First-principles data

Hf3TiBi4 [Pmmn] was studied in OFR2, where its calculated band gap equals 0.00 eV. Within r²SCAN, the (10-11) Sc2Ag2C surface [R-3m] (11.2 Å film) (remark: doubtful: the cells may differ in a second way, such as a distortion that only some of them made, so their differences needn't come from the stated change) is found to have a surface energy of 1.08 J/m². the (010) Ni7Zn3 surface [C2/m] (7.2 Å film) was studied in PBEsol, where its magnetic moment equals 0.19 μB per atom. Within WC, ZnMnSiO5 [P-1] (remark: not the ground state) is found to have a largest spin moment on one atom of 2.734 μB. Within r²SCAN, Ti6Ni2N [C2/m] is found to have a formation energy of -0.67 eV per atom. Within HISS+SOC, MgPb3S2Se2 [R3m] is found to have a calculated band gap of 0.41 eV. Within r²SCAN, a neutral Al vacancy (site 2 of 3) in Fe4CoAl5 [P4/mmm] (40-atom cell) is found to have a spin polarisation near the Fermi level of -44.65 %, a net spin moment of the cell of 17.48 μB and a largest spin moment on one atom of 2.465 μB. PbHfO3 [R-3c] was studied in LDA, where its calculated band gap equals 2.67 eV. Experimentally, PbHfO3 (perovskite, Pbam) has a band gap of 3.4 eV (optical measurement).